Calculated properties

WNi7 (P-6m2); LDA; volume: 11 A^3/atom
Cd2Zn3Se5 (I-4m2); r²SCAN+D3(BJ); volume: 25 A^3/atom
PtAuF$_4$ (C2/m); PBEsol; volume: 16 A^3/atom
kotulskite (PdTe) (P6$_3$/mmc); SCAN; volume: 21 A^3/atom; vs expt.: volume 21.17 Å³/atom (diffraction)
FeP$_4$ (C222$_1$); MACE-MPA-0 (machine-learned potential); volume: 14 A^3/atom; vs expt.: volume 14.13 Å³/atom (diffraction)
Ba2Ag2ZnO2S2 (I4/mmm); LDA+U; volume: 17 A^3/atom
ScTa$_4$Fe$_5$ (P4/mmm); PBEsol; volume: 14 A^3/atom
Al3Te2Se2 (C2/m), -0.75% biaxial strain in the (100) plane; PBEsol; volume: 23 A^3/atom
Pb$_3$STe$_2$ (Immm), +3% biaxial strain parallel to (010); r2SCAN; volume: 34 A^3/atom
RuPt$_4$NiSi$_4$ (Amm2), +0.5% axial strain in the [100] direction; PET-OMat-S (machine-learned potential); volume: 15 A^3/atom
ordered Zr$_{0.5}$Ti$_{0.5}$Ir$_3$ (Fm$\bar{3}$m); r2SCAN; volume: 15 A^3/atom
Co$_{13}$Ir$_3$ (P4/mmm); SevenNet-l3i5 (machine-learned potential); volume: 12 A^3/atom
Nb$_3$Cu (Cmmm); r2SCAN; volume: 16 A^3/atom
BaLaNS (Pca21); r2SCAN; volume: 28 A^3/atom
BeZn$_3$Se$_4$ (P$\bar{4}$3m), +1.5% axial strain in the [001] direction; HSE06; volume: 22 A^3/atom
MgAgAlSe3 (Cm), -1% uniaxial strain along [010]; PET-OMat-S (machine-learned potential); volume: 26 A^3/atom
InAl5As4P2 (P3m1), at 6 GPa; HSE06; volume: 21 A^3/atom
BeCu$_2$PbSe$_4$ (Aem2); PBEsol; volume: 22 A^3/atom
rhombohedral perovskite LaCuO$_3$, -3% axial strain in the [0001] direction; BEEF-vdW; volume: 12 A^3/atom; vs expt.: unstrained LaCuO3 (R-3c): volume 11.54 Å³/atom (diffraction)
PdZn$_2$Al (P6$_3$/mmc); OFR2; volume: 15 A^3/atom
C$_7$H$_3$BrN$_4$ (P2$_1$), at 1.5 gigapascals; r²SCAN+D3(BJ); volume: 11 A^3/atom
Nb3Si5C8 (P3m1), +1.2% uniaxial strain along [1-100]; PBEsol; volume: 12 A^3/atom
Hf$_3$Mn$_2$Ag (P4/mmm), at 15 gigapascals; SevenNet-l3i5 (machine-learned potential); volume: 16 A^3/atom
NbNi3 (P21/m); SevenNet-0 (machine-learned potential); volume: 12 A^3/atom; vs expt.: NbNi3 (Pmmn): volume 12.32 Å³/atom (diffraction)